First-principles data

| Formula | Space group | Case | Method | Remark | Result | expt. |
|---|---|---|---|---|---|---|
| zircon-type scandium vanadate | I41/amd | - | PET-OMAD-S (machine-learned potential) | without LO-TO splitting | top optical phonon 912 cm-1 | highest zone-centre phonon = 914.2 cm⁻¹ (powder, Raman) |
| BaNi3 | R-3m | - | r2SCAN+rVV10 | - | density of states within about 0.2 eV of the Fermi level 0.799 states/eV per atom; mean Fermi velocity 3.189 10⁵ m/s | - |
| BaCaMo4O8 | Amm2 | - | DFT (PBEsol) | without LO-TO splitting | top optical phonon 621 cm-1 | - |
| HgZn3S4 | Cm | at 1 GPa | r2SCAN+D3(BJ)-ATM | - | volume 20.5 Å³/atom | - |
| ordered Zr0.5Ti0.5As | P-6m2 | - | DFT (PBEsol) | - | theoretical band gap 0.00 eV | - |
| aluminum selenide (Al2Se3) | Cc | (001) plane strained biaxially by +1% | DFT (r2SCAN) | - | lowest optical phonon at the zone centre (negative if imaginary) 55.78 cm⁻¹; mean electronic relative permittivity 5.279; long-wavelength refractive index (mean over directions) 2.297 | - |
| PtNiCuRu | Pmmm | - | WC | - | density of states within about 0.4 eV of the Fermi level 1.511 states/eV per atom | - |
| tantalum digermanide (TaGe2) | Fddd | - | PET-MAD-S 1.6 (machine-learned potential) | - | lowest optical phonon at the zone centre (negative if imaginary) 89.16 cm⁻¹ | - |